Computed values

We ran a learned potential, on a structure that the potential relaxed and DFT didn't on Ba3Fe3Sc2O12 [#146] and found that its volume by a learned potential, on a structure that it relaxed and DFT didn't is 12.76 Å³ per atom, its formation energy by a learned potential, on a structure that it relaxed and DFT didn't is -2.607 eV per atom and its energy above rivals by a learned potential, on a structure that it relaxed and DFT didn't is 87 meV per atom.
When TlSr2NiO5 [#123] is calculated with DFT-r2SCAN, the density is 7.16 g/cm³, the cohesive energy is 4.62 eV/atom and the states at Fermi level is 0.31 per eV per atom.
When double perovskite Lu2NiMnO6 (transition: Curie) is calculated with r2SCAN+U fit to orders, the Curie-Weiss temperature by the fit to orders is 115 K, the magnon bandwidth by the fit to orders is 58 meV and the spin-wave stiffness by the fit to orders is 50 meV Å².
We ran r2SCAN+rVV10 on LaAgHgAs2 [P3m1] and found that its formation energy is -0.7 eV/atom.
When CaNi3O6 [C2/m] is calculated with r2SCAN+U, the formation energy is -1.4 eV/atom.
When NaLiAl2Te4 [#82] is calculated with HSEsol, the theoretical band gap is 3.1 eV.
Experimentally, VOCl (Pmmn) has an optical gap of 2.1 eV (roughly, at an unstated temperature, by optical absorption, on thin flakes). We ran r2SCAN+U on VOCl [#59] and found that its theoretical band gap is 1.6 eV.
When zinc blende CoO [#216] (transition: Néel) is calculated with r2SCAN disordered spins, mean field, the mean-field Néel temperature from disordered spins is 248 K.
When Li2ZnO2 [#5] is calculated with DFT-r2SCAN, the magnetic moment is 0.0 μB/atom.
We ran DFT-PBE on BaCo2Ru2B4 [P-4] and found that its shear modulus is 96 GPa and its Young's modulus is 245 GPa.
We ran DFT-r2SCAN on ScRu4Si3 [I4/mmm] and found that its density is 8.43 g/cm³, its cohesive energy is 6.17 eV/atom and its states at Fermi level is 0.16 per eV per atom.
When InCr5S8 [#8] is calculated with DFT-r2SCAN, the volume is 19 Å³/atom.
When IrTeI [#131] is calculated with r2SCAN+rVV10, the formation energy is -0.2 eV/atom.
When Os3Ir2Cu3 [#160] is calculated with DFT-r2SCAN, the shear modulus is 142 GPa and the Young's modulus is 364 GPa.
We ran the RPA on formation and cohesion (on PBEsol's orbitals) on BaCaGa4O8 [#44] and found that its cohesive energy by the RPA is 4.83 eV per atom and its formation energy by the RPA is -2.47 eV per atom.
When NH4Sn2I5 [#23] is calculated with DFT-r2SCAN, the formation energy is -0.4 eV/atom.